Calculated properties

According to DD-RSH-CAM, Mg3CdZn4O8 (P3m1) has a theoretical widest gap in the density of states around EF of 3.596 eV and a theoretical HOMO-LUMO energy gap ΔEHL of 3.596 eV.
At the LAK level, Ru substituting for Pb in galena (PbS) (Fm-3m) (1 in 16) shows a theoretical widest gap in the density of states around EF of 0.661 eV and a theoretical HOMO-LUMO energy gap ΔEHL of 0.464 eV. Experimentally, undoped PbS (Fm-3m) has a band gap of 0.39 eV (300 K).
According to PBEsol+D3, Ga7AlP4As4 (P3m1) has a theoretical widest gap in the density of states around EF of 0.897 eV and a theoretical HOMO-LUMO energy gap ΔEHL of 0.897 eV.
According to r2SCAN0, a Sn_Zr⁰ center in ZrRu2Sn (P4/mmm) (32-atom cell) has a theoretical widest gap in the density of states around EF of 0.661 eV and a theoretical HOMO-LUMO energy gap ΔEHL of 0.661 eV.
At the evGW0@r2SCAN level, a Vac_O⁰ center (next to 3 Si) in ZrSi3O8 (Cmmm) (24-atom cell) (remark: doubtful) shows a theoretical widest gap in the density of states around EF of 3.161 eV.
According to hybrid DFT (HSE06), a Ga_In⁰ center (site 2 of 2) in In2GaAs3 (P2_1) (24-atom cell) has a theoretical widest gap in the density of states around EF of 0.546 eV and a theoretical HOMO-LUMO energy gap ΔEHL of 0.546 eV.
According to DSH, a Vac_Al⁰ center (site 1 of 2) in Ga3Al4P7 (R3) (28-atom cell) has a theoretical widest gap in the density of states around EF of 1.130 eV, a theoretical HOMO-LUMO energy gap ΔEHL of 1.010 eV, a total magnetization of the cell of 2.999 Bohr magnetons and a max. atomic spin moment ms of 0.302 Bohr magnetons.
At the HISS level, beta-SeO2 shows a theoretical widest gap in the density of states around EF of 5.960 eV and a theoretical HOMO-LUMO energy gap ΔEHL of 5.960 eV.
According to hybrid DFT (HSE06), a Ge_Sb center in K2AuSb (Cmcm) (1 in 8) (remark: doubtful) has a theoretical widest gap in the density of states around EF of 0.758 eV.
According to DFT (r2SCAN), MgZn3O4 (Cc) has a theoretical widest gap in the density of states around EF of 1.852 eV and a theoretical HOMO-LUMO energy gap ΔEHL of 1.852 eV. Experimentally, MgZn3O4 (alloy, P63mc) has a band gap of 3.83 eV (film, optical absorption).
At the hybrid DFT (HSE06) level, a Ti_Sn center in Hf2SnGeO8 (Cmm2) (1 in 4) shows a theoretical widest gap in the density of states around EF of 4.143 eV and a theoretical HOMO-LUMO energy gap ΔEHL of 4.143 eV.
At the hybrid DFT (HSE06) level, Al23RhO36 (Cm) shows a theoretical widest gap in the density of states around EF of 4.737 eV and a theoretical HOMO-LUMO energy gap ΔEHL of 4.737 eV.
At the SCAN+rVV10 level, a Cd_i⁰ center in Cd5ZnS3Te3 (Cm) (36-atom cell) (remark: doubtful) shows a theoretical widest gap in the density of states around EF of 0.224 eV.
According to MS1, a Vac_Ta⁰ center in 6H hexagonal perovskite Ba3SrTa2O9 (30-atom cell) (remark: doubtful: the cell, or its vacuum, may be too small for this result) has a theoretical widest gap in the density of states around EF of 2.780 eV and a theoretical HOMO-LUMO energy gap ΔEHL of 0.411 eV.
According to r2SCAN+D3(BJ), Sb12P2Se14Te7 (P1) (middle pair) has a theoretical widest gap in the density of states around EF of 0.520 eV and a theoretical HOMO-LUMO energy gap ΔEHL of 0.520 eV.
According to DFT-PBEsol, a Na_Ba center in Ba3GeO5 (P-43m) (1 in 12) has a theoretical widest gap in the density of states around EF of 2.827 eV and a theoretical HOMO-LUMO energy gap ΔEHL of 0.000 eV.
According to DFT-PBEsol, a free-standing 2D crystal of W2SeTe3 has a theoretical widest gap in the density of states around EF of 1.260 eV and a theoretical HOMO-LUMO energy gap ΔEHL of 1.260 eV.
According to DFT-PBEsol, a Ni_Pd center in K2PdF6 (P-3m1) (1 in 6) has a theoretical widest gap in the density of states around EF of 1.424 eV and a theoretical HOMO-LUMO energy gap ΔEHL of 1.424 eV.
At the hybrid DFT (HSE06) level, V substituting for Ti (site 2 of 5) in HfTi5N4O6 (Cm) (1 in 15) shows a theoretical widest gap in the density of states around EF of 2.506 eV, a theoretical HOMO-LUMO energy gap ΔEHL of 2.506 eV, a total magnetization of the cell of 1 Bohr magnetons and a max. atomic spin moment ms of 0.783 Bohr magnetons.
At the GW (G0W0@r2SCAN) level, a P_O center (site 4 of 4) in NbVO5 (Pnma) (1 in 20) shows a theoretical widest gap in the density of states around EF of 1.895 eV and a theoretical HOMO-LUMO energy gap ΔEHL of 1.895 eV.
According to BLYP+D3, Br substituting for I (site 4 of 5) in Cs2Hg3I8 (P1) (1 in 16) has a theoretical widest gap in the density of states around EF of 1.922 eV and a theoretical HOMO-LUMO energy gap ΔEHL of 1.922 eV.
At the r2SCAN+D3(BJ) level, a P_Se center (site 2 of 4) in InGa3Se4 (Pmm2) (1 in 16) (remark: doubtful: the moment doesn't fit the electron count, so bands are partly filled on this k-mesh) shows a theoretical widest gap in the density of states around EF of 0.830 eV and a theoretical HOMO-LUMO energy gap ΔEHL of 0.000 eV.
According to DSH, a Vac_H⁰ center (site 1 of 2) in Cs5H4Br (C2/m) (30-atom cell) has a theoretical widest gap in the density of states around EF of 3.058 eV, a theoretical HOMO-LUMO energy gap ΔEHL of 2.214 eV, a total magnetization of the cell of 1 Bohr magnetons and a max. atomic spin moment ms of 0.023 Bohr magnetons.
At the TPSSh level, a Si_As center (site 3 of 4) in In2AlPAs2 (P3m1) (1 in 16) (remark: doubtful) shows a theoretical widest gap in the density of states around EF of 0.626 eV.
At the vdW-DF2 level, Cd6ZnSTe6 (P1) shows a theoretical widest gap in the density of states around EF of 0.368 eV and a theoretical HOMO-LUMO energy gap ΔEHL of 0.368 eV.
According to HSE12, a Br_I center (2-fold site) in a sheet of ScOI (12.5% Br) has a theoretical widest gap in the density of states around EF of 3.457 eV and a theoretical HOMO-LUMO energy gap ΔEHL of 3.457 eV.
At the hybrid DFT (HSE06) level, CsRbTeF6 (P3) shows a theoretical widest gap in the density of states around EF of 6.275 eV and a theoretical HOMO-LUMO energy gap ΔEHL of 6.275 eV.
At the hybrid DFT (HSE06) level, Li3ClI2 (Imm2) shows a theoretical widest gap in the density of states around EF of 5.163 eV and a theoretical HOMO-LUMO energy gap ΔEHL of 5.163 eV.
At the hybrid DFT (HSE06) level, a Li_i⁰ center in CoC6N6H3 (P-31m) (32-atom cell) shows a theoretical widest gap in the density of states around EF of 3.184 eV, a theoretical HOMO-LUMO energy gap ΔEHL of 2.488 eV, a total magnetization of the cell of 1 Bohr magnetons and a max. atomic spin moment ms of 0.807 Bohr magnetons.
At the DD-r2SCANH level, In2Ga2PAs3 (Pm) shows a theoretical widest gap in the density of states around EF of 0.929 eV and a theoretical HOMO-LUMO energy gap ΔEHL of 0.929 eV.
At the hybrid DFT (HSE06) level, Sc5In3N8 (Pmmm) shows a theoretical widest gap in the density of states around EF of 1.847 eV and a theoretical HOMO-LUMO energy gap ΔEHL of 1.847 eV.
According to DFT (LDA), a Vac_H⁰ center (1-fold site) in K3MnH5 (I4/mcm) (36-atom cell) (remark: not the ground state) has a theoretical widest gap in the density of states around EF of 1.048 eV and a theoretical HOMO-LUMO energy gap ΔEHL of 0.173 eV.